Calculations on Br3S in Cm, no. 8 with rev-vdW-DF2 (remark: without LO-TO splitting) yield an ω_max(Γ) of 335 cm⁻¹.
Calculations on Al2OY6 in Fm-3m, no. 225 with MACE-MPA-0 (machine-learned potential) (remark: without LO-TO splitting) yield an ω_max(Γ) of 288 cm⁻¹.
Calculations on Ag2Hg6Sr in Immm, no. 71 with PBEsol (remark: without LO-TO splitting) yield an ω_max(Γ) of 132 cm⁻¹.
Calculations on BrI3Ta in C2/m, no. 12 with SevenNet-0+D3(BJ) (machine-learned potential) (remark: without LO-TO splitting) yield an ω_max(Γ) of 210 cm⁻¹.
Calculations on Ba2UMgS6 in Fm-3m with PBEsol (remark: without LO-TO splitting) yield an ω_max(Γ) of 420 cm⁻¹.
With PET-OMat-S+D3(BJ) (machine-learned potential), we obtain for Cd3S2Te4Zn3 in Pm, no. 6 (remark: without LO-TO splitting) an ω_max(Γ) of 291 cm⁻¹.
Calculations on Ir5TaV4 in P4/mmm, no. 123 with MACE-MPA-0 (machine-learned potential) (remark: without LO-TO splitting) yield an ω_max(Γ) of 271 cm⁻¹.
With rVV10, we obtain for C10H2F4O2Se in P-1, no. 2 (remark: without LO-TO splitting) an ω_max(Γ) of 3192 cm⁻¹.
With HSE06, we obtain for Al2Hg2Y in I4/mmm, no. 139 (remark: without LO-TO splitting) an ω_max(Γ) of 277 cm⁻¹.
With MACE-MPA-0 (machine-learned potential), we obtain for Ge4Ni3Zr in Pm, no. 6 (remark: without LO-TO splitting) an ω_max(Γ) of 252 cm⁻¹.
With r²SCAN+D3(BJ), we obtain for hafnium disulfide in P-3m1, no. 164 (using the HfSe2 cell parameters) (remark: without LO-TO splitting) an ω_max(Γ) of 312 cm⁻¹. In the lab, unstrained HfS2 (P-3m1) shows a highest zone-centre phonon of 338 cm⁻¹ (Raman at room temperature).
With Stillinger-Weber (force field), we obtain for Hg3STe2 in P3m1, no. 156 (remark: without LO-TO splitting) an ω_max(Γ) of 320 cm⁻¹.
With PET-OMAD-S (machine-learned potential), we obtain for AgCuZnSiSe4 in I-4 (remark: without LO-TO splitting) an ω_max(Γ) of 392 cm⁻¹.
With PET-MAD-S 1.6 (machine-learned potential), we obtain for Sn7S6Te in R-3m (remark: without LO-TO splitting) an ω_max(Γ) of 208 cm⁻¹.
With MACE-MPA-0 (machine-learned potential), we obtain for neptunium diselenide in P4/nmm, no. 129 (remark: without LO-TO splitting) an ω_max(Γ) of 189 cm⁻¹.
Calculations on La2CdS4 in Fd-3m with SevenNet-0 (machine-learned potential) (remark: without LO-TO splitting) yield an ω_max(Γ) of 285 cm⁻¹.
Calculations on AlAu2GaSe4 in I-4, no. 82 with PBEsol (remark: without LO-TO splitting) yield an ω_max(Γ) of 331 cm⁻¹.
Calculations on N5NiZr4 in I4/m, no. 87 with PBEsol (remark: without LO-TO splitting) yield an ω_max(Γ) of 558 cm⁻¹.
With PBEsol, we obtain for AuCuMn in I4mm, no. 107 (remark: without LO-TO splitting) an ω_max(Γ) of 223 cm⁻¹.
With vdW-DF2, we obtain for C2SiZr in P-4m2, no. 115 (remark: without LO-TO splitting) an ω_max(Γ) of 690 cm⁻¹.
With PET-OMAD-S (machine-learned potential), we obtain for Au6InSn in P-6m2, no. 187 (remark: without LO-TO splitting) an ω_max(Γ) of 143 cm⁻¹.
Calculations on CoPdRhV in Pmmm, no. 47 with MACE-MPA-0 (machine-learned potential) (remark: without LO-TO splitting) yield an ω_max(Γ) of 223 cm⁻¹.
Calculations on CoCuIn in I4mm, no. 107 with PBEsol (remark: without LO-TO splitting) yield an ω_max(Γ) of 210 cm⁻¹.
Calculations on C6H6N2OS2 in P21 (at 2 GPa) with rVV10 (remark: without LO-TO splitting) yield an ω_max(Γ) of 3392 cm⁻¹.
Calculations on Y4Au3Sb in I4/mmm with PBEsol (remark: without LO-TO splitting) yield an ω_max(Γ) of 173 cm⁻¹.
Calculations on CH6BF4N3 in R3m, no. 160 (under an applied pressure of 1 GPa) with HSE06+D3 (remark: without LO-TO splitting) yield an ω_max(Γ) of 3676 cm⁻¹.
Calculations on CsNSi in P4/nmm, no. 129 with PBEsol (remark: without LO-TO splitting) yield an ω_max(Γ) of 1138 cm⁻¹.
Calculations on AsHgSb in P3m1, no. 156 with PBEsol (remark: without LO-TO splitting) yield an ω_max(Γ) of 177 cm⁻¹.
Calculations on FScSe in C2/m, no. 12 with rev-vdW-DF2 (remark: without LO-TO splitting) yield an ω_max(Γ) of 379 cm⁻¹.
With r2SCAN, we obtain for Lu3N9OSi5 in Pbcm, no. 57 (remark: without LO-TO splitting) an ω_max(Γ) of 1197 cm⁻¹.
Calculations on Sc6Sn2O in P-3m1 with SevenNet-0 (machine-learned potential) (remark: without LO-TO splitting) yield an ω_max(Γ) of 261 cm⁻¹.
Calculations on C15 Ni2Sc (under an applied pressure of 5 GPa) with PET-MAD-S 1.6 (machine-learned potential) (remark: without LO-TO splitting) yield an ω_max(Γ) of 355 cm⁻¹.